[r2SCAN] Ca4IrO6 (#167): cell volume per atom = 13 Å³ per atom; vs experimental value: volume 12.59 Å³/atom (293 K, diffraction)
[r2SCAN] NaCa2GdTe4 (#139): density = 4.99 g/cm3, decomposition energy ΔEd (compound minus competing phases) = 19 meV atom⁻¹, cohesive energy per atom = 4.02 eV atom⁻¹
[r2SCAN] Cu4Au2O7 (C2): cell volume per atom = 12 Å³ per atom
[PBE linear response] Sr2CrMoO6 (Fm-3m), transition: Curie: linear-response Curie–Weiss temperature ΘCW = 595 K, spin-wave bandwidth (linear response) = 194 meV
[PBE] I (#141): E_f = 0.1 eV atom⁻¹
[HSE06] Ba2CaBiO6 (#225): computed energy gap = 0.0 eV
[r2SCAN] Fe3Os3Ga2 (#115): largest atomic magnetic moment = 2.91 Bohr magnetons, spontaneous magnetization = 1.03 T, modulus of the electron spin polarization P(EF) = 23 %, energetic preference for ferromagnetism over the lowest-lying alternative ordering = 15 meV per magnetic atom
[r2SCAN] CuMnO(SO4) (#12): largest atomic magnetic moment = 3.95 Bohr magnetons, spontaneous magnetization = 0.45 T, energetic preference for ferromagnetism over the lowest-lying alternative ordering = 6 meV per magnetic atom
[HSE06] InNbS2 (#187): computed energy gap = 0.0 eV
[HSE06] TlCaIBr2 (#62): computed smallest valence-to-conduction band separation at the same k-point = 4.41 eV
[PBE] Mg2SiS4 (#121): cell volume per atom = 24 Å³ per atom
[r²SCAN+rVV10] VOF (#40): net magnetization = 0.7 μB per atom
[HSE06] Ge2SeI2 (#166): computed energy gap = 1.4 eV
[r²SCAN+U] CsMoF3 (#123): density = 4.95 g/cm3, decomposition energy ΔEd (compound minus competing phases) = 254 meV atom⁻¹
[r²SCAN+U] Li4Fe2Zr2O9 (#2): E_f = -2.6 eV atom⁻¹
[r²SCAN+U] Ba2MnTeO6 (#225): density = 6.59 g/cm3, decomposition energy ΔEd (compound minus competing phases) = -52 meV atom⁻¹
[r2SCAN] LaPtIn (#62): E_f = -1.1 eV atom⁻¹
[r²SCAN+rVV10] NbMo2Te5I (#160): net magnetization = 0.0 μB per atom
[PBE] KCrCl3 (Pnma): cell volume per atom = 24 Å³ per atom
[r2SCAN] Ba2BeIrO6 (#164): net magnetization = 0.0 μB per atom
[r2SCAN] cotunnite HfO2: density = 11.76 g/cm3, decomposition energy ΔEd (compound minus competing phases) = 116 meV atom⁻¹, cohesive energy per atom = 7.70 eV atom⁻¹; vs experimental value: HfO2 (phase not stated): cohesive energy 7.815 eV per atom (heats of formation); HfO2 (tetragonal, P42/nmc): density 10.01 g/cm³ (high-temperature phase)
[r2SCAN] LiOsWO6 (#60): largest atomic magnetic moment = 1.06 Bohr magnetons, spontaneous magnetization = 0.00 T, energetic preference for ferromagnetism over the lowest-lying alternative ordering = -259 meV per magnetic atom
[r²SCAN+U] NaMgFeF6 (Imma): largest atomic magnetic moment = 4.08 Bohr magnetons, spontaneous magnetization = 0.00 T, energetic preference for ferromagnetism over the lowest-lying alternative ordering = -39 meV per magnetic atom
[PBE] FeRhAs (#62): E_f = -0.2 eV atom⁻¹
[r2SCAN] NaCl-type ScBi: density = 7.77 g/cm3, cohesive energy per atom = 4.00 eV atom⁻¹, DOS(EF) = 0.15 per eV per atom
[r²SCAN+rVV10] NaBe2(BO3)F2 (#155): incompressibility = 59 GPa
[LDA] TiSiO4 (#216): computed smallest valence-to-conduction band separation at the same k-point = 4.45 eV
[r2SCAN] Rb2NiAs2 (#87): cell volume per atom = 34 Å³ per atom
[r2SCAN] LuFe4Ge2 (#58): density = 8.82 g/cm3, decomposition energy ΔEd (compound minus competing phases) = 28 meV atom⁻¹, cohesive energy per atom = 4.67 eV atom⁻¹, DOS(EF) = 0.45 per eV per atom
[PBE] MnS (#164): density = 3.08 g/cm3, decomposition energy ΔEd (compound minus competing phases) = 46 meV atom⁻¹, cohesive energy per atom = 4.09 eV atom⁻¹; vs experimental value: MnS (Fm-3m): cohesive energy 773 kJ/mol (heats of formation); MnS (α, Fm-3m): density 4.053 g/cm³ (299 K, synthetic, X-ray lattice constant)
[r2SCAN] Sr(OH)2·H2O (#26): r2SCAN electronic dielectric constant = 2.67
[PBE] Mn5Pd13Ge2 (#38): E_f = -0.3 eV atom⁻¹